First-principles data

Within DFT (r2SCAN), Ti3MoSi4C8 (R3m) (at 6 GPa) is found to have a N(E) within ~0.4 eV of E_F of 0.213 states/eV per atom.

Within DFT-PBEsol, Hf6NO (#143) is found to have a N(E) within ~0.4 eV of E_F of 0.551 states/eV per atom and a relative energy vs. R-3 ordering of 1.684 meV/atom.

Within DFT (r2SCAN), FePt2Zn (Pmmm) (spins parallel) is found to have a N(E) within ~0.4 eV of E_F of 0.432 states/eV per atom, a spin polarization near the Fermi level of -49.62 % and a maximum local spin moment of 3.372 μ_B.

Within DFT (r2SCAN), HfZrCr6N8 (#69) (remark: not the ground state) is found to have a N(E) within ~0.4 eV of E_F of 0.197 states/eV per atom, a spin polarization near the Fermi level of 5.53 % and a maximum local spin moment of 2.877 μ_B.

BaSrNi2Rh4In8 (#10) (with the lattice vectors of BaSrIr2Rh4In8) was studied in DFT (r2SCAN), where its N(E) within ~0.4 eV of E_F equals 0.536 states/eV per atom.

Within hybrid DFT (HSE06), Pd2Cu13 (#2) ((001) biaxial strain, ε_∥ = +3%, ε_⊥ = 0) is found to have a N(E) within ~0.4 eV of E_F of 0.253 states/eV per atom.

Within LDA (VWN), Ag2Sn3Pb (#224) (remark: doubtful) is found to have a N(E) within ~0.4 eV of E_F of 0.595 states/eV per atom.

Within r²SCAN+D3(BJ), Ti6PdSn (#143) is found to have a N(E) within ~0.4 eV of E_F of 1.054 states/eV per atom and a relative energy vs. Pm-3 ordering of -20.96 meV/atom.

Sc4TeS2 (#63) ((010) biaxial strain, ε_∥ = +1.5%, ε_⊥ = 0) was studied in DFT-PBEsol, where its N(E) within ~0.4 eV of E_F equals 0.622 states/eV per atom, its strain energy equals 5.228 meV/atom and its avg. in-plane stress (+ = tension) equals 2.846 GPa.

AlB2-type CrB2 (#191) (+0.5% uniaxial strain parallel to [0001]) was studied in rVV10, where its N(E) within ~0.4 eV of E_F equals 0.710 states/eV per atom, its maximum local spin moment equals 1.373 μ_B, its strain energy equals 0.202 meV/atom and its uniaxial tensile stress (negative in compression) equals 1.601 GPa. In the lab, unstrained CrB2 (hexagonal C32 (AlB2-type), P6/mmm) shows an ordered moment of 0.5 μB (single crystal, for Cr, neutron scattering).

PbCu2O3 (#59) was studied in DFT-PBEsol, where its N(E) within ~0.4 eV of E_F equals 0.329 states/eV per atom.

Pd2CuSb (Immm) was studied in DFT (LDA), where its N(E) within ~0.4 eV of E_F equals 0.445 states/eV per atom.